magnesium zinc oxide Mg6ZnO7 [R-3m], (11-20) in-plane biaxial strain of -0.5% | rigid-ion Morse (force field) | volume per atom: 9.4 Å³/atom
intermetallic Ti2MoRu3 [P4/mmm] | DFT-PBEsol | mass per unit volume: 9.647 g/cm3 | average nearest-neighbor distance ⟨d_NN⟩: 2.616 angstrom | a-axis lattice constant: 2.992 angstrom | lattice constant c: 9.518 angstrom | avg. NN distance at the Mo site (14 neighbors): 2.874 angstrom
orthorhombic AgF2 | DFT (LDA) (remark: doubtful: it includes the strain energy of another functional's geometry) | heat of formation: -1.21 eV atom⁻¹ [experimental value: formation enthalpy = -354 kJ/mol, or -1.22 eV/atom (298.15 K)]
niobium tungsten vanadium oxide NbWV2O8 [Imm2] | DFT-PBE (remark: doubtful: it includes the strain energy of another functional's geometry) | heat of formation: -2.30 eV atom⁻¹
Ti2HfSiO8 [C2/m] | DFT-PBE | heat of formation: -3.00 eV atom⁻¹
tantalum tungsten molybdenum phosphide TaWMo2P4 [Pmm2] | DFT-PBEsol | density of states within about 0.2 eV of the Fermi energy: 0.366 states/eV per atom
tantalum niobium sulfide Ta2Nb4S15 [Cm] | SevenNet-l3i5 (machine-learned potential) | bulk elastic modulus: 37 GPa
lithium cadmium zinc phosphide Li2CdZnP2 [R3m], uniaxial ε_[1-100] = -4.5%, ε_⊥ = 0 | DFT-PBE | calculated direct band gap: 0.908 eV
tantalum vanadium sulfide TaVS5 [I4mm], external pressure of 6 GPa | DFT-r2SCAN | density of states within about 0.2 eV of the Fermi energy: 0.458 states/eV per atom
manganese iron fluoride Mn3FeF8 [P-4] | DFT-r2SCAN | largest single-site spin moment (m_max): 4.650 μ_B
manganese nickel hydride MnNiH4 [P4/mmm] | DFT-PBEsol | heat of formation: -0.04 eV atom⁻¹
barium zirconium tin oxide Ba2ZrSnO6 [I4/mmm], constrained to the Pb2ZrSnO6 lattice | DFT-PBEsol | calculated bandgap: 4.33 eV [experimental value: unstrained BaZr0.5Sn0.5O3 (alloy, Pm-3m): band gap = 4.2 eV (UV-vis diffuse reflectance at room temperature)]